Simulation summary

Au4TeSe5 (I4/m, tetragonal) | BEEF-vdW | RI at 589 nm: 2.048 | imaginary part of the refractive index at 193 nm: 1.190
WMoO6, sheet, -0.8% biaxial strain in its plane | hybrid DFT (HSE06) | calculated smallest direct gap: 3.683 eV | direction-averaged hole mass mh (harmonic mean): 1.106 m0 | E(ε) − E(0): 1.881 meV atom⁻¹ | average in-plane stress σ2D (+ tensile, − compressive): -1.803 N/m
Co6Pd2Sn3Sb (Pmm2, orthorhombic) | DFT (r2SCAN) (remark: doubtful: it includes the strain energy of another functional's geometry) | enthalpy of formation: 0.10 eV per atom
Mg4AuCu2Al (C2/m, monoclinic) | DFT-LDA (remark: doubtful: it includes the strain energy of another functional's geometry) | enthalpy of formation: -0.19 eV per atom
FeSi2 (Cmce), at 4 GPa | DFT (r2SCAN) | average volume per atom: 12.0 Å3/atom [expt.: FeSi2 (Cmce) at ambient pressure: volume 12.54 Å³/atom (diffraction)]
BaFeIrO6 (P312, trigonal), at p = 1.5 GPa | DFT (r2SCAN) (remark: doubtful) | compression modulus: 110 GPa
Mo15Co (Pm-3m, cubic), +1.5% axial strain in the [111] direction | DFT-LDA | DOS near EF (about ±0.4 eV): 0.830 states/eV per atom | spin polarisation of the electronic states near the Fermi level: -3.34 % | largest local magnetic moment (spin contribution): 1.058 μB
L10 NiFe (P4/mmm) | DFT (PBEsol) (remark: without LO-TO splitting) | highest Γ-point phonon frequency: 302 cm^-1
Pt2Ni3Si4 (P3m1, trigonal) | hybrid DFT (HSE06) (remark: doubtful: it relaxed to a cell whose proportions differ from the given one's by over 8%) | DOS near EF (about ±0.2 eV): 0.269 states/eV per atom
Mo6AgSe8 (R-3) | optB88-vdW (remark: doubtful: it includes the strain energy of another functional's geometry) | enthalpy of formation: -0.44 eV per atom
Al4Ru2CoCu (Amm2, orthorhombic) | PET-OMat-S (machine-learned potential) | compression modulus: 169 GPa
Mg8Ag6AlIn (I4/mmm) | HISS | calculated electronic band gap: 0.00 eV
BaLaNiRuO6 (I-4, tetragonal) | mBEEF | largest local magnetic moment (spin contribution): 2.061 μB
HfTi3Ge4 (Pmmm), +1.12% shear strain between [100] and [010] | LAK | DOS near EF (about ±0.2 eV): 0.438 states/eV per atom
PtCoCu2Al6 (P3m1) | DFT (PBEsol) | DOS near EF (about ±0.2 eV): 0.237 states/eV per atom
Cr3GaHfSe8 (R3m, rhombohedral), 120° spin structure | hybrid DFT (HSE06) | calculated smallest direct gap: 1.024 eV | largest local magnetic moment (spin contribution): 3.022 μB